{"formula": "InTlFr2Br6", "sg": "No. 225", "xc": "PET-MAD-S 1.6+D3(BJ) (machine-learned potential)", "Voigt–Reuss–Hill shear modulus [GPa]": 6.85, "E_Hill [GPa]": 18.49, "c11 [GPa]": 47.23, "c12 [GPa]": 7.38, "c44 [GPa]": 2.69, "VRH Poisson's ratio": 0.351}
{"formula": "Ta2SiP", "sg": "No. 99", "xc": "HSE12s", "calculated band gap [eV]": 0.00}
{"formula": "CuAcTeO6", "sg": "No. 149", "case": "[11-20], [0001] shear strain component = +3.6%", "xc": "HSE06", "max. atomic spin moment ms [μ_B]": 1.105, "E_strain [meV/atom]": 3.496, "tangential stress [GPa]": 2.296}
{"formula": "Cu4PdSb", "sg": "No. 216", "case": "8 GPa", "xc": "HSE06", "volume per atom [Å^3/atom]": 13.3}
{"formula": "BrF3", "sg": "No. 36", "xc": "rVV10", "volume per atom [Å^3/atom]": 15.8, "expt.": "volume = 16.07 Å³/atom (diffraction)"}
{"formula": "BiSeO", "sg": "No. 139", "xc": "PBEsol", "remark": "doubtful", "static relative permittivity": 54.1}
{"formula": "NiIrMnMo", "sg": "No. 47", "xc": "r²SCAN", "remark": "doubtful; without LO-TO splitting", "top zone-centre optical mode [cm-1]": 247}
{"formula": "InPdMg5", "sg": "No. 123", "xc": "HSE06", "calculated band gap [eV]": 0.00}
{"formula": "RhLi2O2F", "sg": "No. 164", "xc": "PBEsol", "remark": "doubtful", "directionally averaged hole effective mass (harmonic mean) [m_e]": 5.833}
{"formula": "AlLuBr4Cl2", "sg": "No. 5", "xc": "optB88-vdW", "electron band mass [m_e]": 0.63}
{"formula": "Cd4BeTe5", "sg": "R3m", "xc": "MACE-MPA-0+D3(BJ) (machine-learned potential)", "c44 [GPa]": 9.19, "VRH Poisson's ratio": 0.376, "speed of sound (longitudinal, polycrystalline) [km/s]": 3.246, "polycrystalline shear wave velocity [km/s]": 1.446, "Debye temperature ΘD from the average sound velocity [K]": 152.6}
{"formula": "PtRh3Ir2Ti2", "sg": "No. 69", "xc": "HSE06", "calculated band gap [eV]": 0.00}
{"formula": "AgMnInTe3", "sg": "P1", "xc": "HSE06", "calculated band gap [eV]": 1.27}
{"formula": "Al3TaTi2", "sg": "No. 10", "xc": "PBEsol", "volume per atom [Å^3/atom]": 16.0}
{"formula": "SrZnC2N4", "sg": "Cmcm", "xc": "SevenNet-0 (machine-learned potential)", "formation energy from the elements [eV atom⁻¹]": -0.54}
{"formula": "LaIrCo2", "sg": "C2/m", "xc": "PBEsol", "remark": "doubtful: it relaxed to a cell whose proportions differ from the given one's by over 8%", "lowest optical phonon frequency at Γ (imaginary shown as negative) [cm-1]": 64.08}
{"formula": "Ge2BiSbSe5", "sg": "Cm", "case": "+0.5% uniaxial strain along [100]", "xc": "r²SCAN", "volume per atom [Å^3/atom]": 27.7}
{"formula": "GaYI4", "sg": "No. 12", "xc": "TPSS", "remark": "doubtful: it includes the strain energy of another functional's geometry", "formation energy from the elements [eV atom⁻¹]": -1.16}
{"formula": "AgCu3Cl4", "sg": "No. 121", "case": "biaxially strained by +0.8% in the (001) plane", "xc": "HSEsol", "volume per atom [Å^3/atom]": 20.6}
{"formula": "LuBaO6Cl", "sg": "No. 149", "xc": "r²SCAN+D4", "directionally averaged hole effective mass (harmonic mean) [m_e]": 3.621}
{"formula": "Ag2Ge4Sb5As", "sg": "No. 8", "xc": "r²SCAN+SOC", "electronic DOS in a window of about ±0.4 eV centered on the Fermi energy [states/eV per atom]": 0.178}
{"formula": "PtTi2S2Se4", "sg": "No. 156", "xc": "rVV10+SOC", "electronic DOS in a window of about ±0.2 eV centered on the Fermi energy [states/eV per atom]": 0.299}
{"formula": "WAlInO6", "sg": "No. 163", "case": "+3% biaxial strain in (0001), no Poisson relaxation", "xc": "r²SCAN", "static relative permittivity": 30.8}
{"formula": "Zn3PtBa", "sg": "No. 107", "xc": "WC", "remark": "doubtful: it includes the strain energy of another functional's geometry", "formation energy from the elements [eV atom⁻¹]": -0.39}